{"formula": "In2B2PAs3", "sg": "Cm", "case": "(010) surface, 9.3 Å film", "xc": "hybrid DFT (HSE06)", "ionization energy [eV]": 4.64}
{"formula": "ordered BiSbS1.5Te1.5", "case": "neutral Te-site vacancy (6-fold site) in a sheet, 20-atom cell", "xc": "optB86b-vdW", "electron affinity [eV]": 4.79}
{"formula": "MgLa2MnO6", "sg": "R-3", "case": "(11-20) surface, 5.5 Å film", "xc": "hybrid DFT (HSE06)", "calculated band gap [eV]": 2.95}
{"formula": "Pt3PdLa6Ge4", "sg": "C2, no. 5", "xc": "DFT (r2SCAN)", "calculated band gap [eV]": 0.00}
{"formula": "Sn2MgO3", "sg": "Pmmn, no. 59", "case": "neutral interstitial O, 24-atom cell", "xc": "r2SCAN+D3(BJ)", "largest shift of a host atom [Å]": 0.522}
{"formula": "K3TiNb2O9", "sg": "P-3m1", "case": "neutral Ti-on-Nb antisite, 30-atom cell, from the pure elements", "xc": "DFT (r2SCAN)", "formation energy [eV]": 1.63}
{"formula": "Hg3S2F2", "sg": "I213, no. 199", "measured": "a = 8.14 Å (cubic)", "xc": "hybrid DFT (HSE06)", "lattice constant a [Å]": 8.310}
{"formula": "RhSbS3", "case": "Ir at the Rh position in a sheet, 1 in 8", "xc": "r2SCAN+rVV10", "substitution energy [eV]": 0.42}
{"formula": "GaIn5Sb6", "sg": "C2, no. 5", "xc": "MACE-MPA-0 (machine-learned potential)", "lowest optical phonon at the zone centre (negative if imaginary) [cm⁻¹]": 45.42}
{"formula": "ZnCN2(1 1 0) surface", "sg": "I-42d, no. 122", "case": "6.2 Å film", "measured": "bulk ZnCN2 (I-42d): band gap 4.32 eV (indirect gap)", "xc": "HISS", "remark": "doubtful: the cells may differ in a second way, such as a distortion that only some of them made, so their differences needn't come from the stated change", "calculated band gap [eV]": 5.47}
{"formula": "CoZrMg", "sg": "Cmcm, no. 63", "xc": "DFT (PBEsol)", "formation energy [eV/atom]": -0.21}
{"formula": "LaZrAs", "sg": "P4/nmm", "case": "(100) surface, 10.4 Å film", "xc": "hybrid DFT (HSE06)", "density of states within about 0.2 eV of the Fermi level [states/eV per atom]": 0.552}